Formula, Symmetry, Case, Functional, Remark, Result, measured
CN₂NbW₂, Imm2, -, N12, -, volume 10.9 Å³/atom, -
K2PdS2, Immm, -, r²SCAN, -, volume 24.2 Å³/atom, -
Li2AuH5, I4mm, -, GGA-PBEsol, doubtful: the cell is unstable against strain in DFT, elastic constant C11 64.34 GPa; elastic constant C12 9.59 GPa; elastic constant C13 16.02 GPa; elastic constant C33 43.17 GPa; elastic constant C44 -52.03 GPa, -
CaCl₆Cs₂Sr, Fm3̄m, -, DD-RSH-CAM, -, theoretical smallest direct gap 8.512 eV, -
Lu₃NbO₇, Cmcm, -, GGA-PBEsol, -, theoretical smallest direct gap 2.771 eV, "Lu3NbO7 (alloy, Fm-3m): band gap 3.8 eV (absorption edge in optical transmission)"
Ca₃S₄Sr, P4/mmm, -, r²SCAN, doubtful, mean electron effective mass 0.42 m_e, -
Au2SiS3, Cc, -, r²SCAN, -, density 6.467 g/cm³; mean distance to the nearest neighbour 2.195 Å; lattice constant a 6.484 Å; lattice constant b 12.98 Å; lattice constant c 6.334 Å; β of the conventional cell 93.12 °, -
CSiTa₂, Imm2, keeping the W₂SiC lattice, OFR2, -, density of states within about 0.2 eV of the Fermi level 0.312 states/eV per atom; mean Fermi velocity 3.451 10⁵ m/s, -